Simulation summary

compound, space group, system, observed, method, result
FeCrO4, -, 2D sheet, -, WC, net magnetic moment 0.67 μB per atom
NaAu2N, P4/mmm, -, -, DFT (PBEsol), bulk modulus 68 GPa
Mn4AuZn3, P4/mmm, +1% [100] uniaxial strain, -, LDA (VWN), density of states within about 0.2 eV of the Fermi level 0.732 states/eV per atom; spin polarisation near the Fermi level -33.79 %; largest spin moment on one atom 3.488 μB
B2 CoFe, Pm-3m, (001) in-plane biaxial strain of -2%, unstrained CoFe (Pm-3m): volume 11.66 Å³/atom (diffraction), MACE-MPA-0 (machine-learned potential), volume 11.5 Å³ per atom